Calculated properties

Formula, Space group, Theory, Remark, Result, expt.
trigonal CsAgBr2, P3221, r2SCAN+rVV10, -, density 4.34 g/cm³; cohesive energy Ec 2.93 eV/atom, -
hexagonal U2Sc, P6/mmm, DFT (r2SCAN), -, density 13.80 g/cm³; formation energy with respect to competing phases 186 meV/atom; cohesive energy Ec 4.80 eV/atom; density of states at the Fermi energy 1.24 per eV per atom, -
tetragonal Li5TiAg4, P4/nmm, DFT (r2SCAN), -, total magnetic moment per atom 0.00 μ_B/atom, -
tetragonal Li2La2Ti3O10, I4/mmm, hybrid DFT (HSE06), -, calculated band-gap energy 3.64 eV, band gap = 3.64 eV (powder)
tetragonal AgInF4, I41/amd, DFT (r2SCAN), -, E_form -2.21 eV/atom, -
rhombohedral ScBr3, R-3, DFT-PBE, -, total magnetic moment per atom 0.00 μ_B/atom, -
Zr3V2SiSb3, P63/mcm, "a learned potential, which relaxed it where DFT didn't", -, volume V from ML-potential-only geometry optimization 18.81 Å³ per atom; formation energy ΔEf predicted by a machine-learned interatomic potential (MLIP) for its own relaxed structure -0.581 eV/atom; energy above hull after MLIP-only relaxation 164 meV/atom, -
hexagonal LuAlCO, P63mc, DFT (r2SCAN), -, calculated minimum direct energy gap 2.70 eV, -
tetragonal Cd3P2, P42/nmc, r2SCAN+rVV10, -, rigidity modulus 25 GPa; elastic modulus 67 GPa, -
triclinic Ba5O(O2)3(OH)2, P1, DFT (r2SCAN), -, density 5.41 g/cm³; formation energy with respect to competing phases 22 meV/atom; cohesive energy Ec 4.63 eV/atom, -
tetragonal BaZr2N3I, P4/nmm, r2SCAN+rVV10, -, rigidity modulus 43 GPa; elastic modulus 103 GPa, -
tetragonal ZnMnFe2S4, I-42m, DFT (r2SCAN), -, calculated minimum direct energy gap 0.66 eV, -
tetragonal BaCr2As2, I4/mmm, DFT-PBE, -, total magnetic moment per atom 0.00 μ_B/atom, -
cubic Y2GeS4, Fd-3m, DFT (r2SCAN), -, calculated band-gap energy 1.58 eV, -
monoclinic PbAuI3, C2/m, hybrid DFT (HSE06), -, calculated minimum direct energy gap 2.49 eV, -
triclinic LiMo2O4, P-1, r2SCAN+rVV10, -, density 5.85 g/cm³; formation energy with respect to competing phases 37 meV/atom; cohesive energy Ec 5.68 eV/atom, -
CuCl, Pnnm, r2SCAN+rVV10, -, calculated band-gap energy 1.13 eV, CuCl (F-43m): band gap = 3.4 eV
trigonal Tl2CN2, P-3m1, r2SCAN+rVV10, -, mean atomic volume 20.6 Å³ per atom, -
trigonal Cs2TiI6, P-3m1, rev-vdW-DF2, the crystal is unstable, reaction energy for release of solid iodine 0.62 eV per I atom, -
hexagonal K3P, P63/mmc, an optimally tuned hybrid (PBE-based), -, calculated band gap indirectness (E_dir − Eg) from the optimally tuned hybrid 0.07 eV; tuned fraction of short-range exact exchange 25.4 %; Wannier spread Ω of the orbital used for tuning 3.62 Å², -
HfOCl, Pmmn, r2SCAN+rVV10, -, E_form -2.60 eV/atom, -
rhombohedral TlVF6, R-3m, hybrid DFT (HSE06), -, calculated band-gap energy 2.79 eV, -
spinel CdAl2O4, Fd-3m, DFT (r2SCAN), -, mean atomic volume 10.5 Å³ per atom, -
monoclinic Ni2B6O11, C2, r2SCAN+U, -, total magnetic moment per atom 0.00 μ_B/atom, -